* SmSrBaSbO6 in F-43m, cubic, (210) surface: r²SCAN (remark: may be polar) surface energy per unit area 1.34 J/m2
* Hf2Se in P-3m1: Eliashberg theory (on r2SCAN's linear response, with PBEsol's spin-orbit correction) Sommerfeld constant from r2SCAN with any spin-orbit coupling correction included 2.61 mJ/(mol K²), anisotropic Migdal–Eliashberg critical temperature Tc (r²SCAN, SOC-corrected where applicable) 0.0 K, electron-phonon mass enhancement parameter λ at the r2SCAN level, after any spin-orbit coupling correction 0.19, r2SCAN-based isotropic Migdal–Eliashberg critical temperature corrected for spin-orbit interaction where applicable 0.0 K, λ⟨ω²⟩ 39.8 meV², α²F-weighted log-average phonon energy from r2SCAN, including any correction for SOC 10.7 meV
* ScBiTe2 in R-3m, rhombohedral: r2SCAN+rVV10 ΔEf -0.78 eV atom⁻¹
* L10 PtCr in P4/mmm, tetragonal: r²SCAN incompressibility 197 GPa
* Co6Fe5Mn in Immm, orthorhombic: r²SCAN shear elastic modulus 124 GPa, modulus of elasticity 308 GPa
* Cd3Te2S in Cmc21, orthorhombic, temperature: 300: HSE06 largest eigenvalue of the κl tensor at 300 K (HSE06 + BTE) 4.68 W/m·K, average lattice thermal conductivity without isotope scattering at 300 K from the Boltzmann transport equation using HSE06 4.33 W/m·K, relative weight of the four-phonon channel in the scattering of phonons that carry heat, from HSE06-based Boltzmann transport at 300 K 20.3 %, phonon mean free path at 50% cumulative lattice thermal conductivity at 300 K (BTE, HSE06) 197.0 nm, a-axis lattice thermal conductivity at 300 K (BTE, HSE06) 4.12 W/m·K, lattice thermal conductivity κb at 300 K from HSE06 BTE calculations 4.03 W/m·K
* LaCuS2 in P21/c: r²SCAN volume 20.8 Å3/atom; vs lab value: volume = 20.70 Å³/atom (diffraction)
* BiSc2S in R-3m, rhombohedral: r²SCAN shear elastic modulus 48 GPa, modulus of elasticity 120 GPa
* RhTh2Br2 in R-3m: HSE06+D3 ΔEf -1.38 eV atom⁻¹
* TiO(SO4) in Pnma: r²SCAN electronic dielectric permittivity εel (r2SCAN meta-GGA) 3.70
* SnCdAg2Se2S2 in C2, monoclinic: BSE on r2SCAN X-ray linear dichroism (XLD) at the sulfur K edge 0.23 Mb, Bethe-Salpeter exciton binding energy Eb of the first S 1s absorption peak -0.4 eV
* Ni4Y3B4C3 in I4/mmm, tetragonal: r²SCAN calculated density 6.01 g/cc, decomposition energy ΔEd (compound minus competing phases) 1 meV atom⁻¹, cohesive energy (E_coh) 6.20 eV atom⁻¹, electronic density of states at the Fermi level N(EF) 0.29 per eV per atom